Simulation summary

carbon bisulfide (CS₂) in No. 136, at a pressure of 0.5 GPa
functional: rVV10
lowest optical phonon at the zone centre (negative if imaginary): 63.33 cm⁻¹

B1 Ga3 N8 Sc4 in No. 156
functional: PET-OMat-S (machine-learned potential)
remark: without LO-TO splitting
highest zone-center phonon: 1079 cm⁻¹

La-Pd-Al compound LaPd₂Al₂ in No. 129, biaxially strained by +1.5% in the (001) plane
functional: PBEsol
remark: doubtful
density of states within about 0.2 eV of the Fermi level: 0.654 states/eV per atom

Mo-Rh compound MoRh₈ in No. 139, biaxially strained by -3% in the (001) plane
functional: r2SCAN
density of states within about 0.2 eV of the Fermi level: 0.961 states/eV per atom
energy relative to the unstrained cell: 39.28 meV/atom
mean in-plane stress, positive in tension: -15.51 GPa

Sr₃Ta₂O₈ (strontium tantalum oxide) in No. 166, +2% strain along [1-100], no Poisson relaxation
functional: r2SCAN
energy relative to the unstrained cell: 1.737 meV/atom
uniaxial stress, positive in tension: 2.034 GPa

cubic SrVO3 in Pm-3m, +1.5% uniaxial strain along [110], other dimensions held
functional: PBEsol
density of states within about 0.2 eV of the Fermi level: 0.325 states/eV per atom
spin polarisation near the Fermi level: 10.98 %
energy relative to the unstrained cell: 2.471 meV/atom
uniaxial stress, positive in tension: 5.130 GPa

Al2 As1 P1 in No. 160, biaxially strained by -1.6% in the (10-10) plane
functional: DSH
calculated smallest direct gap: 3.020 eV

Ti-Ga compound Ti₃Ga₄ in No. 71, uniaxial strain ∥ [100]: -1%
functional: r2SCAN
volume: 15.7 Å³ per atom

C2 Fe1 Mg1 O6 in No. 148
functional: MACE-MPA-0 (machine-learned potential)
volume: 9.9 Å³ per atom

Cl2 F1 La1 in No. 160, at a pressure of 2 GPa
functional: rev-vdW-DF2
hole mass (harmonic mean over directions): 0.943 m_e

CaCoC (calcium cobalt carbide) in No. 129
functional: r2SCAN
volume: 15.4 Å³ per atom

gallium antimonate (GaSbO₄) in No. 12
functional: HSE06
calculated band gap: 3.23 eV

As1 F3 O4 Pb3 in No. 1
functional: SevenNet-0 (machine-learned potential)
lowest optical phonon at the zone centre (negative if imaginary): 31.56 cm⁻¹

Fe-Rh-Zn-Sn compound FeRh₄ZnSn₂ in No. 123
functional: PBEsol
remark: not the ground state
elastic constant C44: 92.31 GPa
Poisson's ratio (Hill average): 0.345
longitudinal speed of sound in a polycrystal: 5.170 km/s
transverse speed of sound in a polycrystal: 2.518 km/s
elastic Debye temperature: 343.6 K

magnesium ditantalate (MgTa₂O₆) in No. 136, uniaxial strain ∥ [110]: -1.5%
functional: r2SCAN+SOC
electron effective mass: 1.49 electron masses

Pd-Au-In compound Pd₄AuIn in No. 12
functional: r2SCAN
volume: 16.1 Å³ per atom

Ge1 In1 Sb1 in No. 160
functional: HSE06
formation energy: 0.13 eV per atom

Ba1 Cl5 I1 Li1 Sb1 in No. 1
functional: PET-OMat-S (machine-learned potential)
remark: without LO-TO splitting
highest zone-center phonon: 242 cm⁻¹

ZrNb₂WS₈ (zirconium niobium tungsten sulfide) in No. 156
functional: rev-vdW-DF2
volume: 19.7 Å³ per atom

Pd3Si4 in C2/m
functional: r2SCAN
density of states within about 0.2 eV of the Fermi level: 0.316 states/eV per atom

As4 Cd1 Ge2 Mn1 in No. 82
functional: MACE-MPA-0 (machine-learned potential)
formation energy: -0.03 eV per atom

C₃H₅N₅ in No. 14, at a pressure of 1 GPa
functional: HSE06+D3(BJ)
volume: 8.5 Å³ per atom
measured: C3H5N5 (P21/c) at ambient pressure: volume = 9.01 Å³/atom (298 K, diffraction)

Bi2GeN2O2 in P-3m1
functional: HSE06
onset of strong absorption (10 per μm): 2.883 eV
reflectance at 589 nm: 25.24 %
refractive index at 589 nm: 3.016
extinction coefficient at 589 nm: 0.087
refractive index at 193 nm: 1.968
extinction coefficient at 193 nm: 1.846

Ta-Pd compound TaPd₃ in No. 59
functional: EAM (force field)
remark: without LO-TO splitting
highest zone-center phonon: 201 cm⁻¹